Volume: calculated and measured

NbNiAs2 (Pnma). Calculations give 15.66 Å³/atom with DFT-PBE, 15.3 Å³/atom with r2SCAN+rVV10 and 15.44 Å³/atom with DFT (r2SCAN). In the lab it is 15.42 Å³/atom (diffraction).

C4H4CoN2O6V2 (C2/c). Calculations give 10.64 Å³/atom with r2SCAN+rVV10. Experiment gives 10.98 Å³/atom (293 K, diffraction).

C5H9CdClN2S3 (P-1). Calculations give 13.13 Å³/atom with r2SCAN+rVV10. Experiment gives 13.96 Å³/atom (293 K, diffraction).

Cu3SbSe3 (Pnma). Calculations give 21.22 Å³/atom with hybrid DFT (HSE06), 19.3 Å³/atom with DFT (LDA) and 21.31 Å³/atom with DFT-PBE. Measurements give 20.70 Å³/atom (diffraction).

β-LaB5O9. Calculations give 9.95 Å³/atom with DFT (r2SCAN). In the lab it is 9.90 Å³/atom (diffraction).

perovskite KCoF3 (Pm-3m). Calculations give 13.3 Å³/atom with DFT (r2SCAN), 13.78 Å³/atom with DFT-PBE and 13.61 Å³/atom with PBE0. Measurements give 13.49 Å³/atom (diffraction).

Ho12Pt7In (I4/mcm). Calculations give 23.65 Å³/atom with DFT (r2SCAN). Experiment gives 23.37 Å³/atom (diffraction).

Th2Ru6C5 (P4/mbm). Calculations give 13.32 Å³/atom with DFT (r2SCAN). In the lab it is 13.37 Å³/atom (diffraction).

ZrIrSn (P-62m). Calculations give 19.54 Å³/atom with DFT-PBE, 19.05 Å³/atom with hybrid DFT (HSE06) and 19.28 Å³/atom with DFT (r2SCAN). Measurements give 18.88 Å³/atom (diffraction).

C10H16O4S2 (P-1). Calculations give 8.87 Å³/atom with r2SCAN+rVV10. Measurements give 9.46 Å³/atom (193 K, diffraction).

C6H8O2 (C2/m). Calculations give 7.71 Å³/atom with r2SCAN+rVV10. In the lab it is 7.91 Å³/atom (100 K, diffraction).

α′H-Ca2SiO4 (Pnma). Calculations give 12.6 Å³/atom with r2SCAN0 and 12.73 Å³/atom with DFT (r2SCAN). Experiment gives 13.72 Å³/atom (diffraction) and 14.02 Å³/atom (diffraction).

La2(CN2)NCl (Cmmm). Calculations give 18.25 Å³/atom with DFT (r2SCAN), 18.48 Å³/atom with DFT-PBE and 18.07 Å³/atom with the RPA on the volume (on PBEsol's orbitals). In the lab it is 18.23 Å³/atom (293 K, diffraction).

C3H5N9 (P-1). Calculations give 9.692 Å³/atom with rVV10, 9.43 Å³/atom with r2SCAN+rVV10 and 9.693 Å³/atom with r2SCAN+D3(BJ)-ATM. In the lab it is 9.92 Å³/atom (150 K, diffraction).

C10H26IKN2O6 (P-1). Calculations give 8.98 Å³/atom with r2SCAN+rVV10. In the lab it is 9.58 Å³/atom (293 K, diffraction).

KNi3(PO4)(P2O7) (P21/c). Calculations give 11.23 Å³/atom with r2SCAN+U. Measurements give 11.23 Å³/atom (296 K, diffraction).